PBEsol gives Bi2Ba3Sb4 [C2/c, no. 15] a volume of 37.2 Å³ per atom.
PET-OMat-S (machine-learned potential) predicts that LiFeHfZrO6 [R3] has a shear modulus (Hill average) of 58.69 GPa, a Young's modulus (Hill average) of 153.0 GPa, an elastic constant C11 of 232.0 GPa, an elastic constant C12 of 112.1 GPa, an elastic constant C13 of 70.35 GPa and an elastic constant C33 of 208.6 GPa.
vdW-DF2 gives ZnHg3S2Te2 [P3m1, no. 156] (-2.4% (0001) biaxial strain) an energy relative to the unstrained cell of 7.671 meV/atom and a mean in-plane stress, positive in tension of -1.616 GPa.
HSE06 predicts that ZnBe2PbSe4 [Pm, no. 6] has a theoretical band gap of 1.09 eV.
r²SCAN+SOC gives Ga2NbV2 [P4/mbm, no. 127] a density of states within about 0.2 eV of the Fermi level of 0.475 states/eV per atom.
LDA predicts that CuPt4Cr3 [P4/mmm, no. 123] (remark: not the ground state; doubtful: it includes the strain energy of another functional's geometry) has an energy of formation of -0.16 eV per atom.
HSE06 predicts that TaCo2 [Fd-3m] has a net moment of 0.72 μB per atom.
LAK gives NbGeAs [P4/nmm] a theoretical band gap of 0.00 eV.
optB88-vdW gives NiCu3Ti12 [I4/mmm, no. 139] (uniaxial strain ∥ [110]: -1%) a density of states within about 0.4 eV of the Fermi level of 1.074 states/eV per atom.
PBEsol gives Ga7N2P5 [I-4m2, no. 119] a theoretical band gap of 0.37 eV.
r²SCAN+D3(BJ) gives C4H21NO6 [P21/m, no. 11] (at 0.5 GPa) (remark: doubtful: two programs disagree under rVV10) a hole mass (harmonic mean over directions) of 4.487 m_e.
HSE06+D3(BJ) gives ScOBr [C2/m] (remark: doubtful) a hole mass (harmonic mean over directions) of 1.218 m_e.
r²SCAN+D4 gives SiS2 [P6322, no. 182] a volume of 27.8 Å³ per atom. Experiment gives SiS2 (I-42d) a volume of 21.34 Å³/atom (diffraction).
OFR2 gives Ta2Ni3 [P4/nmm] (+1% biaxial strain in the (001) plane, other dimensions held) a density of states within about 0.2 eV of the Fermi level of 0.483 states/eV per atom.
r²SCAN+rVV10 gives PtHfS2Se2 [Cm, no. 8] an energy of formation of -1.01 eV per atom.
PET-MAD-S 1.6+D3(BJ) (machine-learned potential) gives Zn3HgS3Te [P3m1, no. 156] an elastic constant C44 of 19.48 GPa, a Poisson's ratio (Hill average) of 0.337, a longitudinal speed of sound in a polycrystal of 4.090 km/s, a transverse speed of sound in a polycrystal of 2.026 km/s and an elastic Debye temperature of 238.3 K.
HISS predicts that Ru11Si5 [Pm-3m, no. 221] (remark: doubtful: the cell isn't fully relaxed) has a theoretical band gap of 0.00 eV.
PBEsol gives RuCrMo2N4 [P3m1, no. 156] a density of states within about 0.2 eV of the Fermi level of 0.607 states/eV per atom.
PBEsol gives InCoZrMg [F-43m, no. 216] (remark: without LO-TO splitting) a top optical phonon of 316 cm⁻¹.
TASK gives CrO [P42/mmc, no. 131] (-1.6% (001) biaxial strain) a net moment of 0.00 μB per atom.
r²SCAN predicts that Sn6SSeTe4 [Cm, no. 8] (lattice parameters set to Pb6SSeTe4 values) has a theoretical smallest direct gap of 0.437 eV.
r²SCAN predicts that Ag2AuPt [R-3m, no. 166] (uniaxial strain ∥ [0001]: -2.4%) has a density of states within about 0.2 eV of the Fermi level of 0.328 states/eV per atom, a mean Fermi velocity of 9.923 10⁵ m/s and a uniaxial stress, positive in tension of -3.693 GPa.
PBEsol predicts that Pt2Nb [Immm, no. 71] has a bulk modulus of 273 GPa.
PBEsol gives Ga2La [P6/mmm, no. 191] (lattice parameters set to CaGa2 values) a density of states within about 0.2 eV of the Fermi level of 0.713 states/eV per atom and a mean Fermi velocity of 4.074 10⁵ m/s.